1. SnGeO<sub>4</sub> [No. 65], ε<sub>biax</sub> = +2% in the (001) plane: PBE atomic volume 11.5 A^3/atom
2. orthorhombic TiNiSi [No. 62], ε<sub>biax</sub> = -0.5% in the (010) plane: SevenNet-l3i5 (machine-learned potential) atomic volume 13.2 A^3/atom; vs experiment: unstrained TiNiSi (Pnma): volume = 13.19 Å³/atom (diffraction)
3. Ta2Cu [P4/mmm]: PBEsol atomic volume 17.5 A^3/atom
4. neodymium iron cobalt germanide (NdFe2Co2Ge2) [Pnnm]: PBE atomic volume 15.1 A^3/atom
5. rocksalt ScN: r2SCAN atomic volume 11.5 A^3/atom; vs experiment: volume = 10.94 Å³/atom (diffraction)
6. In<sub>3</sub>Ga<sub>4</sub>AlAs<sub>8</sub> [No. 6], ε<sub>biax</sub> = -2% in the (001) plane: PET-OMat-S (machine-learned potential) atomic volume 25.2 A^3/atom
7. Pb2ZrTiO6 [Fm-3m]: PBEsol atomic volume 13.1 A^3/atom
8. MgCrO<sub>3</sub> [No. 221]: PBEsol atomic volume 9.9 A^3/atom
9. CSi<sub>3</sub> [No. 115]: Tersoff (force field) atomic volume 14.3 A^3/atom
10. TiMoAl<sub>6</sub> [No. 123], uniaxial strain ∥ [001]: +1%: PBE atomic volume 15.5 A^3/atom
11. VWN<sub>2</sub> [No. 25], uniaxial strain ∥ [001]: -2.4%: PET-OMat-S (machine-learned potential) atomic volume 9.4 A^3/atom
12. Ge<sub>3</sub>Si<sub>3</sub>N<sub>8</sub> [No. 44], ε<sub>biax</sub> = +1.5% in the (100) plane: MACE-MPA-0 (machine-learned potential) atomic volume 9.5 A^3/atom
13. CSi<sub>2</sub> [No. 74]: PET-MAD-S 1.6 (machine-learned potential) atomic volume 12.3 A^3/atom
14. PtNiGeSi [No. 26]: PBEsol atomic volume 14.0 A^3/atom
15. WSSe [No. 187], ε<sub>biax</sub> = +1.5% in the (0001) plane: GFN1-xTB (tight binding) atomic volume 18.4 A^3/atom
16. Cd<sub>2</sub>ZnTe<sub>3</sub> [No. 156]: PBE atomic volume 33.6 A^3/atom
17. SiGe<sub>5</sub>P<sub>8</sub> [No. 6]: PBE atomic volume 23.3 A^3/atom
18. HfTaNbN<sub>3</sub> [No. 11], uniaxial strain ∥ [100]: -2.4%: PET-OMat-S (machine-learned potential) atomic volume 11.1 A^3/atom
19. bcc La, pressure: 2 GPa: PBE atomic volume 36.7 A^3/atom; vs experiment: La (Fm-3m) at ambient pressure: volume = 37.13 Å³/atom (diffraction)
20. rorisite (CaFCl), ε<sub>biax</sub> = +2.4% in the (100) plane: PET-MAD-S 1.6 (machine-learned potential) atomic volume 17.7 A^3/atom; vs experiment: unstrained CaFCl (P4/nmm): volume = 17.23 Å³/atom (diffraction)
21. CdHgZn<sub>2</sub>S<sub>4</sub> [No. 156], ε<sub>biax</sub> = +3% in the (0001) plane: Stillinger-Weber (force field) atomic volume 22.9 A^3/atom
22. Ge<sub>2</sub>SiN<sub>4</sub> [No. 160]: PBE atomic volume 9.6 A^3/atom
23. Pt<sub>2</sub>SSe<sub>3</sub> [No. 1]: optB88-vdW (remark: doubtful: it relaxed to a cell whose proportions differ from the given one's by over 8%) atomic volume 21.5 A^3/atom
24. Cd<sub>7</sub>S<sub>5</sub>Se<sub>2</sub> [No. 160], ε<sub>biax</sub> = -3% in the (0001) plane: Stillinger-Weber (force field) atomic volume 24.5 A^3/atom
25. K<sub>2</sub>PdF<sub>4</sub> [No. 123]: PBEsol atomic volume 18.1 A^3/atom
26. AlB<sub>3</sub>P<sub>4</sub> [No. 215], uniaxial strain ∥ [111]: +3%: GFN1-xTB (tight binding) atomic volume 14.6 A^3/atom
27. Pb<sub>3</sub>ZrTi<sub>2</sub>O<sub>9</sub> [No. 99], ε<sub>biax</sub> = +1.5% in the (001) plane: MACE-MPA-0 (machine-learned potential) atomic volume 14.6 A^3/atom
28. ScZnInO<sub>4</sub> [No. 160], ε<sub>biax</sub> = +1% in the (0001) plane: LDA atomic volume 12.4 A^3/atom
29. polar orthorhombic HfO<sub>2</sub> [No. 29], ε<sub>biax</sub> = -1% in the (001) plane: SevenNet-0 (machine-learned potential) atomic volume 11.1 A^3/atom; vs experiment: unstrained HfO2 (P21/c): volume = 11.53 Å³/atom (diffraction)
30. Ag3Cd [Pnnm], +1% biaxial strain in the (100) plane: PBEsol atomic volume 17.5 A^3/atom
31. TaSi<sub>2</sub>C<sub>3</sub> [No. 156]: r2SCAN atomic volume 11.6 A^3/atom
32. Sr2IrNiO6 [I4/m], at 4 GPa: PBE atomic volume 12.1 A^3/atom